formula & space group & system & method & remark & result & observed \\
\hline
NdAlO3 & R-3c & - & r2SCAN+U & - & G 128 GPa; tensile modulus 318 GPa & - \\
Ni1 O6 V2 & C2/m & - & r2SCAN+U & - & G 26 GPa; tensile modulus 63 GPa & - \\
O3 S1 & P2$_1$/c & - & evGW0 from r2SCAN & - & smallest direct gap from eigenvalue self-consistent GW0 10.05 eV & - \\
(11$\bar{2}$3)-oriented Au1 Hg2 surface & P6$_3$/mmc & - & r2SCAN+rVV10 & perhaps lowered by a distortion & surface formation energy 0.45 J/m^2 & - \\
Cd1 Li2 Se4 Si1 & I$\bar{4}$ & - & HSE & - & computed direct band gap 3.52 eV; computed SOC-corrected band gap 3.38 eV & - \\
Sr2MnGe3(PO4)6 & P-1 & - & r2SCANh & - & crystal density 3.98 g/cm³; formation energy ΔE$_{cp}$ relative to the most competing phases 28 meV atom⁻¹ & - \\
As2 Cd1 Mg2 & P$\bar{4}$m2 & no spin & r²SCAN & - & ΔH$_f$ -0.57 eV per atom & - \\
AlNbO3 & P-6m2 & - & r²SCAN & - & magnetic moment per atom 0.00 μ_B/atom & - \\
CoPt2Sn3Te3 & Pca21 & (001) surface, slab: large & r²SCAN & - & ΔE_CO* (r2SCAN) -1.90 eV & - \\
Cs2 Cu1 Li1 Mg2 Te4 & C222 & - & r2SCAN+rVV10 & - & crystal density 4.64 g/cm³; formation energy ΔE$_{cp}$ relative to the most competing phases 10 meV atom⁻¹; cohesive energy 3.18 eV per atom & - \\
Al1 As1 Be1 Te1 & R3m & hydrogen at an interstitial site & r2SCAN, against HSE06's band edges & - & donor energy level below the bottom of the conduction band 1.28 eV; acceptor ionization energy ΔE$_A$ from the valence band edge 1.06 eV; distance of the deepest charge transition level from the closer band edge 1.06 eV; formation energy of H_i⁺ at the VBM 0.97 eV & - \\
(001)-oriented Ca1 La1 Si2 surface & Pmmn & another cut & r²SCAN & - & work function Φ 2.30 eV & - \\
Al3 P4 S16 Tl1 & P$\bar{4}$ & - & HSE06+D3 & - & mean atomic volume 21.8 Å³ per atom & - \\
Si1 Y3 & Pnma & - & r²SCAN & - & crystal density 4.36 g/cm³; formation energy ΔE$_{cp}$ relative to the most competing phases 24 meV atom⁻¹; cohesive energy 4.76 eV per atom; DOS(E$_F$) 0.41 per eV per atom & - \\
Mo3 Na2 Ni2 O12 & P$\bar{1}$ & - & r2SCAN+U & - & G 25 GPa; tensile modulus 65 GPa & - \\
InAl2P3 & Cc & - & HSE & - & computed electronic band gap 2.31 eV & - \\
C2 W1 Y1 & Pnma & - & r²SCAN & - & ΔH$_f$ -0.38 eV per atom & - \\
LuWN3 & C2/c & - & r²SCAN & - & mean atomic volume 14.9 Å³ per atom & - \\
(0001)-oriented Br1 C6 S2 Sc6 Ta3 surface & P6$_3$/mmc & - & r²SCAN & - & surface formation energy 0.36 J/m^2 & - \\
Ga1 Rh1 Ta6 & Pm$\bar{3}$ & - & r²SCAN & - & magnetic moment per atom 0.00 μ_B/atom & - \\
C1 Sc1 Ti1 & R$\bar{3}$m & - & r²SCAN & - & crystal density 3.79 g/cm³; cohesive energy 6.04 eV per atom; DOS(E$_F$) 0.38 per eV per atom & - \\
Li2MoO4 & R-3 & - & HSE & - & mean atomic volume 13.6 Å³ per atom & volume 13.49 Å³/atom (150 K, diffraction) \\
As1 Cd2 Sb3 Sn2 & C2 & - & r2SCAN+rVV10 & - & mean atomic volume 32.7 Å³ per atom & - \\
(100)-oriented ordered Hg$_{0.8}$Cd$_{0.2}$Se surface & I$\bar{4}$m2 & - & r2SCAN+rVV10 & - & surface formation energy 0.34 J/m^2 & - \\